DFT results

## SrMoO₄ (C2/c, #15), on the lattice of HgMoO4
PBEsol results
remark: without LO-TO splitting
highest phonon wavenumber at q = 0 (without LO–TO splitting): 871 1/cm
experiment: unstrained SrMoO4 (I41/a): highest zone-centre phonon 887 cm⁻¹ (powder, Raman)

## Ge₃C (Imm2, #44)
LDA results
N(E) within ~0.4 eV of EF: 0.119 states/eV per atom